DFT results

C10H6N2O4 (space group P-1), at 4.5 GPa
functional: PET-OMat-S+D3(BJ) (machine-learned potential)
remark: without LO-TO splitting
highest optical phonon frequency at Γ: 3242 cm⁻¹

Pb3Cd2S2Te3 (space group Cm)
functional: PET-OMAD-S (machine-learned potential)
remark: without LO-TO splitting
highest optical phonon frequency at Γ: 194 cm⁻¹

rock-salt scandium nitride (space group Fm-3m, No. 225), under biaxial strain of -0.5% in the (001) plane
functional: r2SCAN
remark: without LO-TO splitting
highest optical phonon frequency at Γ: 320 cm⁻¹
experiment: ScN (Fm-3m): highest zone-centre phonon = 340.7 cm⁻¹ (film, spectroscopic ellipsometry)

hexagonal Al₆Ga₂Mn (space group P-62m, No. 189)
functional: PET-OMat-S (machine-learned potential)
remark: without LO-TO splitting
highest optical phonon frequency at Γ: 314 cm⁻¹

cubic Ru₇Ti (space group Fm-3m, No. 225)
functional: PET-OMat-S (machine-learned potential)
remark: without LO-TO splitting
highest optical phonon frequency at Γ: 218 cm⁻¹

tetragonal Nb₂Si₂Ta (space group P4/mbm, No. 127)
functional: MACE-MPA-0 (machine-learned potential)
remark: without LO-TO splitting
highest optical phonon frequency at Γ: 423 cm⁻¹

hexagonal Ag₃As₂Ca₃Sb (space group P-62m, No. 189)
functional: PBEsol
remark: without LO-TO splitting
highest optical phonon frequency at Γ: 233 cm⁻¹

UFe6Ge6 (space group P6/mmm)
functional: SevenNet-l3i5 (machine-learned potential)
remark: without LO-TO splitting
highest optical phonon frequency at Γ: 288 cm⁻¹

CaTi2O5 (space group P-1)
functional: SevenNet-0 (machine-learned potential)
remark: without LO-TO splitting
highest optical phonon frequency at Γ: 813 cm⁻¹

tetragonal AgCoNi₂Pd₄ (space group P4mm, No. 99)
functional: MACE-MPA-0 (machine-learned potential)
remark: without LO-TO splitting
highest optical phonon frequency at Γ: 220 cm⁻¹

orthorhombic ordered In₀.₈Al₀.₂P₀.₈Sb₀.₂ (space group Imm2, No. 44)
functional: r2SCAN
remark: without LO-TO splitting
highest optical phonon frequency at Γ: 394 cm⁻¹

tetragonal ordered Ge₀.₈₇₅Si₀.₁₂₅ (space group P-4m2, No. 115), ε_[100] = +1%, uniaxial
functional: GFN1-xTB (tight binding)
remark: without LO-TO splitting
highest optical phonon frequency at Γ: 310 cm⁻¹

orthorhombic Ga₅Hf₃ (space group Pmmm, No. 47)
functional: SevenNet-l3i5 (machine-learned potential)
remark: without LO-TO splitting
highest optical phonon frequency at Γ: 204 cm⁻¹

cubic ZrB₁₂ (zirconium dodecaboride) (space group Fm-3m, No. 225)
functional: CHGNet 0.3.0 (machine-learned potential)
remark: without LO-TO splitting
highest optical phonon frequency at Γ: 922 cm⁻¹
experiment: highest zone-centre phonon = 1090 cm⁻¹ (single crystal, polarised Raman scattering)

monoclinic C₅H₅I₃GaN (space group P2₁/c, No. 14)
functional: r2SCAN+D3(BJ)
remark: without LO-TO splitting
highest optical phonon frequency at Γ: 3204 cm⁻¹

Mg3Cd2ZnTe6 (space group P3m1)
functional: PBEsol
remark: without LO-TO splitting
highest optical phonon frequency at Γ: 277 cm⁻¹

tetragonal Fe₇Pd (space group I4/mmm, No. 139)
functional: PBEsol
remark: without LO-TO splitting
highest optical phonon frequency at Γ: 290 cm⁻¹

tetragonal AlMn₂Zn (space group P4/mmm, No. 123)
functional: SevenNet-0 (machine-learned potential)
remark: without LO-TO splitting
highest optical phonon frequency at Γ: 291 cm⁻¹

orthorhombic Hf₂N₂Se (space group Immm, No. 71)
functional: SevenNet-0+D3(BJ) (machine-learned potential)
remark: without LO-TO splitting
highest optical phonon frequency at Γ: 584 cm⁻¹

cubic AgIr (space group Pm-3m, No. 221)
functional: PBEsol
remark: without LO-TO splitting
highest optical phonon frequency at Γ: 211 cm⁻¹

orthorhombic Ag₃MgNi₃Sc₅ (space group Imm2, No. 44)
functional: PET-OMat-S (machine-learned potential)
remark: without LO-TO splitting
highest optical phonon frequency at Γ: 244 cm⁻¹

tetragonal CoNiPtRu₃ (space group P4mm, No. 99)
functional: SevenNet-l3i5 (machine-learned potential)
remark: without LO-TO splitting
highest optical phonon frequency at Γ: 253 cm⁻¹

tetragonal Ag₂Au₅V (space group I4/mmm, No. 139)
functional: PBEsol
remark: without LO-TO splitting
highest optical phonon frequency at Γ: 191 cm⁻¹

triclinic As₂Se₄SnTe (space group P1, No. 1)
functional: PET-OMAD-S+D3(BJ) (machine-learned potential)
remark: without LO-TO splitting
highest optical phonon frequency at Γ: 249 cm⁻¹

monoclinic C₁₄H₂₄N₂NiO₁₅P₄ (space group C2/c, No. 15)
functional: r2SCAN+rVV10
remark: without LO-TO splitting
highest optical phonon frequency at Γ: 3445 cm⁻¹

Cs2MgGe (space group Cmcm)
functional: MACE-MPA-0 (machine-learned potential)
remark: without LO-TO splitting
highest optical phonon frequency at Γ: 276 cm⁻¹

orthorhombic F₅ScSn (space group Immm, No. 71)
functional: PET-MAD-S 1.6 (machine-learned potential)
remark: without LO-TO splitting
highest optical phonon frequency at Γ: 516 cm⁻¹

tetragonal Ba₂Bi₅Sn (space group I4mm, No. 107)
functional: PBEsol
remark: without LO-TO splitting
highest optical phonon frequency at Γ: 115 cm⁻¹

tetragonal Cl₅NbRb₂Se (space group I4mm, No. 107)
functional: PET-MAD-S 1.6 (machine-learned potential)
remark: without LO-TO splitting
highest optical phonon frequency at Γ: 347 cm⁻¹

orthorhombic Ge₂O₄Sn (space group Pmc2₁, No. 26)
functional: MACE-MPA-0 (machine-learned potential)
remark: without LO-TO splitting
highest optical phonon frequency at Γ: 583 cm⁻¹

rhombohedral Al₂LaO₆Y (space group R32, No. 155)
functional: SevenNet-l3i5 (machine-learned potential)
remark: without LO-TO splitting
highest optical phonon frequency at Γ: 720 cm⁻¹

hexagonal CoB (cobalt monoboride) (space group P6₃/mmc, No. 194)
functional: MACE-MPA-0 (machine-learned potential)
remark: without LO-TO splitting
highest optical phonon frequency at Γ: 736 cm⁻¹